First-principles data

| Crystal | Symmetry | Case | experimental value | Theory | Remark | Result |
|---|---|---|---|---|---|---|
| brownmillerite dicalcium ferrite | - | - | - | RPBE | - | bulk modulus 109 GPa |
| orthorhombic RbSb | P212121 | - | a = 7.197, b = 7.315, c = 12.815 Å (diffraction, on the paper's own axes) | BEEF-vdW | - | lattice constant a 7.419 Å; lattice constant b 7.552 Å; lattice constant c 13.164 Å |
| cubic mercury thiochromite | Fd-3m | - | - | RPBE | without LO-TO splitting | highest zone-center phonon frequency 345 cm-1 |
| orthopyroxene manganese metagermanate | - | - | - | r2SCAN0 | - | calculated band gap 4.1 eV |
| indium(III) arsenide | - | - | formation enthalpy = -57.7 kJ/mol, or -0.299 eV/atom (ZnS type, 298 K) | vdW-DF2 | - | formation energy -0.2 eV/atom |
| monoclinic disodium trititanate | P21/m | - | - | r2SCAN0 | - | lattice constant a 8.512 Å; lattice constant b 3.761 Å; lattice constant c 9.076 Å; cell angle β 101.71 degrees |
| A15 V3Sn | - | - | - | B3LYP | - | calculated least direct gap 0.73 eV |
| melilite-type dicalcium magnesium disilicate | - | - | bulk modulus = 93.5 GPa (powder, synchrotron X-ray diffraction) | r2SCAN+D3 | - | bulk modulus 100 GPa |
| cubic yttrium platinum antimonide | F-43m | - | a = 6.538 Å (polycrystal, powder X-ray diffraction at room temperature) | BEEF-vdW | - | lattice constant a 6.654 Å |
| orthorhombic Sr4V2O4(Se2O5)(SeO3)4 | Fdd2 | - | - | HSEsol | - | formation energy -1.9 eV/atom |
| Al2W3O12 | Pbcn | - | - | optB88-vdW | - | volume 16 Å³/atom |
| chalcopyrite copper gallium disulfide | - | - | - | r2SCAN | - | isotropic Poisson's ratio 0.302; elastic constant C11 118 GPa; elastic constant C12 69.5 GPa; elastic constant C13 70.9 GPa; elastic constant C33 121 GPa; elastic constant C44 54.5 GPa |
| rock-salt chromium mononitride | - | - | - | B3LYP | - | calculated least direct gap 2.12 eV |
| olivine-type beryllium aluminum oxide | - | using the r²SCAN-relaxed structure | band gap = 9.0 eV (chrysoberyl, single crystal) | an optimally tuned hybrid | - | calculated band gap 10.2 eV |
| C15 GdPt2 | - | - | volume = 18.54 Å³/atom (diffraction) | PET-OMat (a learned potential that was trained on PBE), at its own relaxed structure and not DFT's | - | volume 19 Å³/atom |
| layered perovskite SRO214 | I4/mmm | - | - | PBE | - | bulk modulus 136 GPa |
| calcite-type ferric borate | - | - | - | LDA | - | formation energy -2.1 eV/atom |
| triclinic Tl4Nb2S11 | P-1 | - | - | B3LYP | - | formation energy -0.7 eV/atom |
| demicheleite-(Cl) (BiSCl) | Pnma | on the r2SCAN+rVV10 structure | band gap = 1.89 eV (SbSI type) | HISS | - | calculated band gap 2.8 eV |
| rhombohedral Sr3Cr2O8 | R-3m | - | volume = 13.89 Å³/atom (diffraction) | r2SCAN | - | volume 14 Å³/atom |
| orthorhombic iridium sesquisulfide | Pbcn | - | - | B3LYP | - | lattice constant a 8.613 Å; lattice constant b 6.102 Å; lattice constant c 6.254 Å |
| CsOH | Cmc21 | - | CsOH (Cmcm): formation enthalpy = -417 kJ/mol, or -1.44 eV/atom (298 K) | revPBE | - | formation energy -1.2 eV/atom |
| delafossite silver gallate | R-3m | - | AgGaO2 (Pna21): volume = 13.59 Å³/atom (293 K, diffraction) | vdW-DF-cx | - | volume 12 Å³/atom |
| tetragonal tetraberyllium boride | P4/nmm | - | bulk modulus = 132 GPa (ceramic, contains BeO and BeB2 impurities, some porosity) | r2SCAN | - | bulk modulus 141 GPa |